Simulation summary

cassiterite (SnO2) by PBEsol on HSE06 bands with spin–orbit coupling => one-third of the trace of the electron mobility tensor at room temperature 376.4 cm² V⁻¹ s⁻¹, in-plane (basal) electron mobility at room temperature 324.2 cm² V⁻¹ s⁻¹, electron mobility parallel to c at room temperature 480.9 cm² V⁻¹ s⁻¹, electron mobility μ_e in the loading direction at room temperature 480.9 cm² V⁻¹ s⁻¹, mean electron mobility transverse to the applied stress at room temperature 324.2 cm² V⁻¹ s⁻¹; vs experiment: electron mobility 250 cm²/(V s) (n-type), electron mobility 240 cm²/(V s) (rutile, highest reported, undoped)
ZnCdSn2P3As in P1 by LAK => theoretical E_g^dir 1.207 eV
Li2Ca2SbBi in P-6m2 by SevenNet-l3i5 (machine-learned potential) => softest optical mode frequency at q = 0 (negative if unstable) -158.7 cm^-1
In2BAs2Sb in Imm2 by r2SCAN => directional harmonic mean hole mass ⟨1/m_h*⟩⁻¹ 0.062 mₑ
HgMg2SSe2 in P3m1 by PET-MAD-S 1.6 (machine-learned potential) (remark: without LO-TO splitting) => highest phonon wavenumber at q = 0 (without LO–TO splitting) 344 cm^-1
KNaAsH in P3m1 by PBEsol (remark: without LO-TO splitting) => highest phonon wavenumber at q = 0 (without LO–TO splitting) 1868 cm^-1
NbWMo4 in Cmm2 by PBEsol => longitudinal wave speed c_L in a polycrystal 6.056 km/s, aggregate shear-wave velocity V_S 3.193 km/s, θ_D^el 424.3 K
omega-Ti, ε_[1-100] = -1.2%, uniaxial by HSE06 => theoretical energy gap 0.00 eV; vs experiment: unstrained Ti (P63/mmc): band gap 0 eV (a metal, no gap)